Compound & Symmetry & experiment & Method & Result \\
\hline
K3Sb4O10(BO3) & P-1 & - & HSE06 hybrid DFT & calculated least direct gap 4.07 eV \\
rhombohedral Al$_{3}$MgTe$_{4}$I & No. 160 & - & HSE06 hybrid DFT & calculated least direct gap 2.07 eV \\
orthorhombic Pb$_{6}$MoO$_{12}$B$_{2}$ & No. 63 & - & HSE06 hybrid DFT & calculated least direct gap 3.00 eV \\
hexagonal lutetium aluminum carbide (LuAl$_{3}$C$_{3}$) & No. 194 & - & HSE06 hybrid DFT & calculated least direct gap 2.01 eV \\
rhombohedral CuScC$_{2}$N$_{4}$ & No. 166 & - & HSE06 hybrid DFT & calculated least direct gap 2.77 eV \\
trigonal PtMg$_{2}$Te$_{2}$I$_{4}$ & No. 164 & - & HSE06 hybrid DFT & calculated least direct gap 1.23 eV \\
triclinic TaTiH$_{7}$As$_{4}$O$_{18}$ & No. 1 & - & r2SCAN meta-GGA & calculated least direct gap 4.05 eV \\
Pb3V4O13 & P3 & - & HSE06 hybrid DFT & calculated least direct gap 3.28 eV \\
ilmenite TiCdO$_{3}$ & - & TiCdO3 (R-3): band gap = 4.03 eV (film, 174.85 nm, UV-Vis transmission) & HSE06 hybrid DFT & calculated least direct gap 4.79 eV \\
K3As & P63/mmc & - & HSE06 hybrid DFT & calculated least direct gap 0.74 eV \\
elpasolite BiKCs$_{2}$F$_{6}$ & - & - & HSE06 hybrid DFT & calculated least direct gap 6.44 eV; density 4.59 g/cm³; energy above competing phases 6 meV/atom \\
zinc-blende CdTe & F-43m & band gap = 1.5 eV (single crystal, 300 K, photoacoustic absorption edge) & HSE06 hybrid DFT & calculated least direct gap 1.57 eV \\